DFT results

Q: What does PBE give for LiSrGaP2 (space group I-4m2) (-1% uniaxial strain along [110])?
A: The calculated band gap is 0.78 eV.

Q: What does PBE give for Br1 Cl1 In1 K1 (space group P4mm) (+1% isotropic strain within the (100) plane)?
A: The calculated band gap is 2.65 eV.

Q: What does GW (G0W0@PBE) give for Bi1 Cl1 Te1 (space group P63mc) (+1.5% isotropic strain within the (0001) plane)?
A: The calculated band gap is 1.58 eV.
Measurements on Bi1 Cl1 Te1 (P63mc) find a band gap of 0.77 eV (an absorption edge that doping may raise slightly, at 5 K, by infrared transmission, on thin flakes).

Task: estimate the PBE0@PBE result for wurtzite CdSe.
Answer: calculated band gap 2.03 eV
When it is measured, the band gap is 1.7 eV (300 K).

Q: What does rSCAN give for Ir1 Mo1 (space group P-3m1)?
A: The calculated band gap is 0.00 eV.
In experiments on Ir1 Mo1 (Pmma), the band gap is 0 eV (a metal, no gap).

Task: estimate the r2SCAN result for Cd2 Hg3 S3 Te3 Zn1 (space group Cm) (+1% (001) biaxial strain, out-of-plane dimension fixed).
Answer: calculated band gap 0.00 eV

Q: What does PBEsol give for Ba1 K2 Mg1 O8 P2 (space group P-3m1) (-1% isotropic strain within the (0001) plane)?
A: The calculated band gap is 5.53 eV.

Q: What does PBEsol give for Cr2O3 (space group R-3c)?
A: The calculated band gap is 1.39 eV.
As measured, Cr2O3 (R-3c) has a band gap of 3.5 eV (eskolaite).

Task: estimate the PBE result for Ta3Mo (space group P4/mmm) (-0.75% biaxial strain in the (001) plane).
Answer: calculated band gap 0.00 eV

Task: estimate the LDA result for H8 Sb1 Ta1 (space group Pmmm).
Answer: calculated band gap 0.00 eV

Task: estimate the r2SCAN result for Mo1 S3 Se1 W1 (space group P3m1).
Answer: calculated band gap 0.41 eV

Q: What does LDA give for ordered Na0.5Li0.5Si (space group Imm2) (remark: doubtful: the gap is so narrow that the bands may be crossed or inverted)?
A: The calculated band gap is 0.14 eV.

Task: estimate the HSE06@PBE result for 2H-SnS2.
Answer: calculated band gap 2.05 eV
Measurements on SnS2 (P-3m1) find a band gap of 2.2 eV (n-type).

Task: estimate the LDA+SOC result for rocksalt PbTe (space group Fm-3m).
Answer: calculated band gap 0.20 eV
Experiment gives PbTe (Fm-3m) a band gap of 0.29 eV (NaCl type, at L).

Q: What does PBE0@PBE give for ordered Sn0.25Si0.75C (space group P-43m) (+1% isotropic strain within the (111) plane)?
A: The calculated band gap is 3.08 eV.

Q: What does HSE06@PBE give for Cd1 Mg2 O4 Zn1 (space group P4/mmm) (uniaxially strained by +1% along [110])?
A: The calculated band gap is 1.57 eV.